DFT results

LDA predicts that Ga2NP [P-4m2] has a compression modulus of 128 GPa.
r2SCAN predicts that the Au-Cu-Sn compound Au3CuSn4 [P2/m] (-3% [001] uniaxial strain) has a density of states within about 0.2 eV of the Fermi energy of 0.314 states/eV per atom, a strain energy of 3.525 meV/atom and a uniaxial stress σ (positive in tension) of -1.825 GPa.
LDA (VWN) predicts that MgSn3O4 (magnesium tin oxide) [P4mm] has a calculated VBM–CBM gap of 1.2 eV.
PBE+D3(BJ) predicts that Sb (elemental antimony) [P6_3/mmc] has a V/N of 26 Å^3/atom. In the lab, it shows a volume of 25.11 Å³/atom (diffraction).
r2SCAN predicts that ordered Cd0.5Zn0.5Se [P3m1] (remark: doubtful: it includes the strain energy of another functional's geometry) has a formation energy from the elements of -0.8 eV atom⁻¹.
PBE+U gives K3Mn2VO8 (potassium manganese vanadium oxide) [P-3m1] an a-axis length of 5.659 angstrom and a lattice parameter c of 7.548 angstrom.
PBE gives Sc3V3Tl2C2 (scandium vanadium thallium carbide) [P-4m2] (+0.5% isotropic strain within the (110) plane) a V/N of 16 Å^3/atom.
PBEsol predicts that Ba3HfTi2O9 [P-3m1] has a formation energy from the elements of -3.3 eV atom⁻¹.
RPBE gives WP (tungsten monophosphide) [P6_3/mmc] (P = 2.5 GPa, initial structure: wurtzite) a density of states within about 0.2 eV of the Fermi energy of 0.921 states/eV per atom and an average Fermi velocity of 4.320 10⁵ m/s.
rev-vdW-DF2 predicts that WMo3S8 [Cm] has a hole conductivity effective mass (directional harmonic mean) of 0.681 m_0.
r2SCAN gives Pb5C4Ge [P3m1] (at 3 GPa) a ΔV/V of -3.643 %.
PBE+U gives Ca2Fe2SiO7 [P2_1] an a-axis length of 5.199 angstrom, a lattice parameter b of 8.001 angstrom, a lattice parameter c of 7.944 angstrom and a lattice parameter β (conventional cell) of 90.50 °.